1. In2AuCa (Cmcm, orthorhombic): DFT (PBEsol) mean atomic volume 23 A^3/atom [experiment: volume = 23.29 Å³/atom (diffraction)]
2. TlCdRhCl6 (P312): PET-OMAD-S (machine-learned potential) mean atomic volume 27 A^3/atom
3. L12 Pt3V, +1.5% uniaxial deformation along [001]: CHGNet 0.3.0 (machine-learned potential) mean atomic volume 15 A^3/atom [experiment: unstrained Pt3V (Pm-3m): volume = 14.49 Å³/atom (diffraction)]
4. GaYF6 (Fm-3m, cubic): PET-MAD-S 1.6+D3(BJ) (machine-learned potential) mean atomic volume 17 A^3/atom
5. PdNb2Si2 (Immm, orthorhombic), -1.5% uniaxial deformation along [100]: HSE06 hybrid DFT mean atomic volume 15 A^3/atom
6. VTa3CN3 (P3m1): r2SCAN meta-GGA mean atomic volume 10 A^3/atom
7. LiK2As (R3m, rhombohedral): r2SCAN+D3(BJ) (remark: doubtful: it relaxed to a cell whose proportions differ from the given one's by over 8%) mean atomic volume 28 A^3/atom
8. In3Sr (R-3m, rhombohedral): PET-OMat-S (machine-learned potential) (remark: doubtful: it relaxed to a cell whose proportions differ from the given one's by over 8%) mean atomic volume 31 A^3/atom
9. Rh10ScZr (C2/m, monoclinic): PET-OMAD-S (machine-learned potential) mean atomic volume 14 A^3/atom
10. CdLi2I4 (P-42m, tetragonal): r2SCAN meta-GGA mean atomic volume 37 A^3/atom
11. InHg2CuSe4 (I-4, tetragonal): r2SCAN meta-GGA mean atomic volume 27 A^3/atom
12. AgAuZr2 (P4/mmm, tetragonal): AM05 mean atomic volume 19 A^3/atom
13. AlCu2Mo (P4/mmm, tetragonal): SevenNet-l3i5 (machine-learned potential) mean atomic volume 14 A^3/atom
14. Nb6IrAl (Pm-3): r2SCAN+SOC mean atomic volume 17 A^3/atom
15. ScAgS2 (P3m1, trigonal): DFT (PBEsol) mean atomic volume 20 A^3/atom
16. PbCdCu2S2Se2 (C2, monoclinic): HSE06 hybrid DFT mean atomic volume 24 A^3/atom
17. Sc2GeO (P63/mmc, hexagonal): r2SCAN meta-GGA mean atomic volume 15 A^3/atom
18. A15 V3Si, -1% uniaxial deformation along [110]: r2SCAN meta-GGA mean atomic volume 13 A^3/atom [experiment: unstrained V3Si (Pm-3n): volume = 13.15 Å³/atom (diffraction)]
19. CdZnSi2As4 (I-4, tetragonal): PET-MAD-S 1.6+D3(BJ) (machine-learned potential) mean atomic volume 22 A^3/atom
20. GaCaSr2N3 (P4/mmm, tetragonal): r2SCAN+D4 mean atomic volume 18 A^3/atom
21. Mg3HgS4 (R3m, rhombohedral): r2SCAN meta-GGA mean atomic volume 23 A^3/atom
22. Hf2PtSi2 (Immm): SevenNet-0 (machine-learned potential) mean atomic volume 17 A^3/atom
23. LaRa2PO6 (Fm-3m, cubic): DFT (PBEsol) mean atomic volume 14 A^3/atom
24. Rh2MgCaN2 (P4/mmm, tetragonal): SG4 mean atomic volume 14 A^3/atom